First-principles data

orthorhombic Hg2PmTe in Cmcm by Meep, on r²SCAN+rVV10 -> wire-grid polarizer extinction ratio at 193 nm 13.2 dB, wire-grid polarizer transmittance at 193 nm 26 %
orthorhombic In4BaSe7 in Pmn21 by r²SCAN+rVV10 -> κph,a (300 K, r2SCAN BTE) 0.34 W/m-K, b-axis lattice thermal conductivity at 300 K from the Boltzmann transport equation with r2SCAN 0.47 W/m-K, r2SCAN BTE lattice thermal conductivity along c at 300 K 0.46 W/m-K, thermal-conductivity-weighted median phonon mean free path at 300 K from r2SCAN BTE calculations 6.1 nm, average LTC at 300 K excluding isotope scattering, from r2SCAN Boltzmann transport calculations 0.43 W/m-K, four-phonon (4ph) share of scattering among the phonons responsible for heat transport at 300 K from the Peierls–Boltzmann equation in r2SCAN 21.4 %
rhombohedral SmLiS2 in R-3m, temperature: 300 by Boltzmann equation in PBEsol -> mean relative phonon linewidth at 300 K (BTE, PBEsol) 10.00 %
monoclinic V2MnBaO8 in C2/c by r²SCAN+U -> calculated band gap 2.4 eV
LaCu2Si2 in I4/mmm by DFT-r2SCAN -> magnetic moment 0.0 Bohr magnetons per atom
tetragonal Pd7Fe5 in P4/mmm by r²SCAN, quasi-harmonic to first order -> average linear CTE at 300 K (r2SCAN) 13.69 ppm/K, r2SCAN average linear TEC in the range 300–1000 K 14.4 ppm/K, average Grüneisen parameter at 300 K (r2SCAN) 2.52, (∂P/∂T)_V at 300 K (r2SCAN) 7.23 MPa/K
tetragonal ZnBeSi2As4 in I-4 by ensemble Monte Carlo (on r²SCAN's valleys corrected by HSE06) -> v_drift (electrons, F = 100 kV/cm) 1.05 10⁷ cm/s
tetragonal ZnCd4Te5 in I-4, temperature: 300 by r²SCAN+rVV10 -> κL along the highest-κ direction at 300 K (r2SCAN, BTE) 4.35 W/m-K, average LTC at 300 K excluding isotope scattering, from r2SCAN Boltzmann transport calculations 4.15 W/m-K, four-phonon (4ph) share of scattering among the phonons responsible for heat transport at 300 K from the Peierls–Boltzmann equation in r2SCAN 24.7 %, thermal-conductivity-weighted median phonon mean free path at 300 K from r2SCAN BTE calculations 180.1 nm, κph,a (300 K, r2SCAN BTE) 4.35 W/m-K, b-axis lattice thermal conductivity at 300 K from the Boltzmann transport equation with r2SCAN 4.35 W/m-K
half-Heusler BiPtSc by r²SCAN+rVV10 -> magnetic moment 0.0 Bohr magnetons per atom
cubic magnesium telluride in F-43m by PBEsol, Reuss's bound at 300 K -> PBEsol-calculated K_Reuss at 300 K 35.5 GPa
Ga4Sb3As in P-43m by r²SCAN+rVV10 -> calculated density 5.55 g/cc, energy relative to competing phases 24 meV/atom, cohesive energy of the solid 3.19 eV atom⁻¹
rhombohedral GeSb3Se6 in R3, (01-15)-oriented surface by r²SCAN+rVV10 -> surface energy γ 0.3 J m⁻²
orthorhombic bismuth tungsten oxide in Aea2 by r²SCAN+rVV10 -> calculated density 9.46 g/cc, energy relative to competing phases -49 meV/atom, cohesive energy of the solid 5.30 eV atom⁻¹ [experiment: Bi2WO6 (Pca21): density = 9.5 g/cm³]
cubic Zn3CdS4 in P-43m by DFT-HSE06 -> calculated direct gap Eg^dir 2.94 eV [experiment: Cd0.25Zn0.75S (alloy, P63mc): band gap = 3.2 eV (film, optical absorption)]
monoclinic PdCuF4 in C2/m, gap: G0W0, wavelength: 193, period: 100, width: 30, height: 150 by r²SCAN with the gap of VASP's G0W0@r²SCAN, with independent particles -> film refractive index at 193 nm 1.75, 193 nm k value of the film 0.18
orthorhombic hafnium titanate in P21212 by DFT-r2SCAN -> κL along the highest-κ direction at 300 K (r2SCAN, BTE) 6.32 W/m-K